{"formula": "AlSe2", "sg": "P-1, no. 2", "xc": "HSE06+D3", "incompressibility [GPa]": 16}
{"formula": "Ba2CaB6O12", "sg": "R-3, no. 148", "experiment": "optical gap = 6.97 eV (single crystal, UV transmission cutoff)", "xc": "mBJ", "calculated energy band gap [eV]": 7.58}
{"formula": "SnSc2Se2Te2", "sg": "C2, no. 5", "case": "C2 order", "xc": "LDA", "effective mass of electrons [m_e]": 0.45}
{"formula": "Mg4As2N", "sg": "I4/mmm, no. 139", "xc": "PET-OMat-S (machine-learned potential)", "C44 [GPa]": 9.02, "ν_VRH": 0.362, "longitudinal wave velocity of the polycrystalline aggregate [km s⁻¹]": 5.279, "polycrystalline transverse sound velocity [km s⁻¹]": 2.454, "Debye temperature from elastic constants [K]": 318.2}